{"formula": "ordered Ga0.5Al0.5Sb", "sg": "I-42d", "xc": "HSEsol", "calculated least direct gap [eV]": 1.60, "calculated band gap with spin-orbit coupling [eV]": 1.18, "density [g/cm³]": 4.97, "energy above competing phases [meV/atom]": 3}
{"formula": "Bi2Sn3Te6", "sg": "R-3m", "xc": "HSE06", "calculated least direct gap [eV]": 0.57}
{"formula": "CaTeO4", "sg": "Pbcn", "xc": "HSE06", "calculated least direct gap [eV]": 4.49, "calculated band gap with spin-orbit coupling [eV]": 4.49, "density [g/cm³]": 4.62, "energy above competing phases [meV/atom]": -68}
{"formula": "CuBe2GaSe4", "sg": "I-4", "xc": "HSE06", "calculated least direct gap [eV]": 2.49}
{"formula": "beta-TeO3", "xc": "r2SCAN", "calculated least direct gap [eV]": 1.98}
{"formula": "Pb2Ti3O8", "sg": "P21/m", "xc": "r²SCANh", "calculated least direct gap [eV]": 3.52, "calculated band gap with spin-orbit coupling [eV]": 3.40, "density [g/cm³]": 6.51, "energy above competing phases [meV/atom]": 77}
{"formula": "ScRhTe", "sg": "F-43m", "xc": "r²SCANh", "calculated least direct gap [eV]": 1.28, "calculated band gap with spin-orbit coupling [eV]": 1.15, "density [g/cm³]": 7.46, "energy above competing phases [meV/atom]": -111}
{"formula": "AgMg2AlS4", "sg": "I-42m", "xc": "HSE06", "calculated least direct gap [eV]": 3.73, "calculated band gap with spin-orbit coupling [eV]": 3.51, "density [g/cm³]": 2.93, "energy above competing phases [meV/atom]": 2}
{"formula": "NaMgScMoO6", "sg": "P21", "xc": "HSE06", "calculated least direct gap [eV]": 4.19}
{"formula": "BaNb2O6", "sg": "Pbam", "xc": "HSE06", "calculated least direct gap [eV]": 4.73, "calculated band gap with spin-orbit coupling [eV]": 4.14, "density [g/cm³]": 5.60, "energy above competing phases [meV/atom]": -52, "experiment": "BaNb2O6 (C2221): band gap = 3.84 eV (powder, diffuse reflectance); BaNb2O6 (orthorhombic): density = 5.44 g/cm³ (298 K)"}
{"formula": "TlPbPS4", "sg": "Pnma", "xc": "HSE06", "calculated least direct gap [eV]": 2.75}
{"formula": "ZnAlAsS", "sg": "R3m", "xc": "HSE06", "calculated least direct gap [eV]": 2.30, "calculated band gap with spin-orbit coupling [eV]": 2.20}
{"formula": "K2Cd(CO3)2", "sg": "R-3m", "xc": "HSE06", "calculated least direct gap [eV]": 4.56}
{"formula": "cubic CdO2", "sg": "Pa-3", "xc": "HSE06", "calculated least direct gap [eV]": 3.19}
{"formula": "SnS2", "sg": "Fd-3m", "xc": "HSE06", "calculated least direct gap [eV]": 2.20, "calculated band gap with spin-orbit coupling [eV]": 2.07, "experiment": "SnS2 (CdI2 type (C6), P-3m1): smallest direct gap = 2.88 eV (direct transition, optical absorption); SnS2 (berndtite, P-3m1): band gap = 2.1 eV"}
{"formula": "chalcopyrite-type ZnSnSb2", "xc": "HSE06", "calculated least direct gap [eV]": 0.58, "experiment": "band gap = 0.4 eV"}
{"formula": "KTb2CuSe4", "sg": "Cmcm", "xc": "HSE06", "remark": "4f levels left out", "calculated least direct gap [eV]": 1.89}
{"formula": "Ca2Mg(BO3)2", "sg": "C2/m", "xc": "HSE06", "calculated least direct gap [eV]": 6.30}
{"formula": "Cd5Al2Te8", "sg": "I-4m2", "xc": "HSE06", "calculated least direct gap [eV]": 1.98}
{"formula": "ZnGaPS", "sg": "R3m", "xc": "HSE06", "calculated least direct gap [eV]": 2.59}
{"formula": "HfSnO4", "sg": "Cmmm", "xc": "HSE06", "calculated least direct gap [eV]": 4.15, "calculated band gap with spin-orbit coupling [eV]": 4.16, "density [g/cm³]": 8.11, "energy above competing phases [meV/atom]": 23}
{"formula": "AgHg2AlSe4", "sg": "I-42m", "xc": "HSE06", "calculated least direct gap [eV]": 0.95, "density [g/cm³]": 6.54, "energy above competing phases [meV/atom]": 5}
{"formula": "LiNbO3-type ZnTiO3", "sg": "R3c", "xc": "r²SCANh", "calculated least direct gap [eV]": 4.30, "density [g/cm³]": 5.26, "energy above competing phases [meV/atom]": 35, "experiment": "ZnTiO3 (R-3): band gap = 3.1 eV, density = 5.12 g/cm³ (298 K)"}
{"formula": "Ba3BiN", "sg": "P63/mmc", "xc": "HSE06", "calculated least direct gap [eV]": 1.45}
{"formula": "DySbO4", "sg": "P-1", "xc": "HSE06", "remark": "4f levels left out", "calculated least direct gap [eV]": 4.35, "calculated band gap with spin-orbit coupling [eV]": 4.26}
{"formula": "Ga3AsTeSe2", "sg": "Cm", "xc": "HSE06", "calculated least direct gap [eV]": 1.48}
{"formula": "K2AlHF4", "sg": "P4/mmm", "xc": "HSE06", "calculated least direct gap [eV]": 7.83, "density [g/cm³]": 2.35, "energy above competing phases [meV/atom]": 12}
{"formula": "BaSrCoN2", "sg": "C2/m", "xc": "HSE06", "calculated least direct gap [eV]": 1.63}
{"formula": "PbGeTe2", "sg": "Pm", "xc": "HSE06", "calculated least direct gap [eV]": 1.20}
{"formula": "CaMgF4", "sg": "Cmc21", "xc": "HSE06", "calculated least direct gap [eV]": 9.18}
{"formula": "Tl2Ag2GeTe4", "sg": "Fmm2", "xc": "HSE06", "calculated least direct gap [eV]": 0.92}
{"formula": "InGeO3", "sg": "P-31m", "xc": "HSE06", "calculated least direct gap [eV]": 3.11, "calculated band gap with spin-orbit coupling [eV]": 2.80}